compound & symmetry & system & method & remark & result & measured \\
\hline
wurtzite silicon carbide & - & under an applied pressure of 10 GPa & GGA-PBE & - & static relative permittivity 10.3 & SiC (4H, P63mc) at ambient pressure: static permittivity 10 \\
ScHf2TaO8 & I-4 & (001) plane strained biaxially by +3%, remaining dimensions unchanged & GGA-PBEsol & - & total energy per atom referenced to zero strain 29.52 meV/atom; average of the two in-plane principal stresses (tension taken as positive) 14.07 GPa & - \\
colquiriite-type LiCaFeF6 & - & - & PBE+U & - & cell parameter a 5.192 Å; lattice parameter c 9.906 Å & a = 5.13, c = 9.777 Å (powder X-ray diffraction) \\
NaLiNb2O6 & R32 & - & GGA-PBE & doubtful & electron effective mass 0.59 m₀ & - \\
IrCu2 & P-3m1 & - & GGA-PBEsol & without LO-TO splitting & highest optical phonon frequency at Γ 255 cm^-1 & - \\
TiTaW & Imma & - & MS2 & - & electronic DOS in a window of about ±0.2 eV centered on the Fermi energy 0.914 states/eV per atom & - \\
HgTe (mercury telluride) & F-43m & - & GGA-PBE & - & cell volume per atom 36.9 Å³ per atom & volume 34.01 Å³/atom (diffraction) \\
FeGa4 & Im-3m & - & DFT-LDA & doubtful & cell volume per atom 16.0 Å³ per atom & - \\
tsumoite (bismuth monotelluride) & - & - & PBE+D4 & - & computed energy band gap 0.00 eV & - \\
NaTiS2 & R-3m & - & GGA-PBEsol & - & density ρ 3.201 g/cm^3; average nearest-neighbor distance 2.540 Å; cell parameter a 3.474 Å; lattice parameter c 20.09 Å; average Ti-site bond length (6 nearest neighbors) 2.459 Å & a = 3.469, c = 20.58 Å (diffraction) \\
Yb2SO & P4/mmm & biaxially strained by -2% in the (001) plane & MACE-MPA-0+D3(BJ) (machine-learned potential) & - & total energy per atom referenced to zero strain 12.37 meV/atom; average of the two in-plane principal stresses (tension taken as positive) -5.793 GPa & - \\
HfTiVN3 & P3m1 & - & GGA-PBEsol & - & cell volume per atom 9.7 Å³ per atom & - \\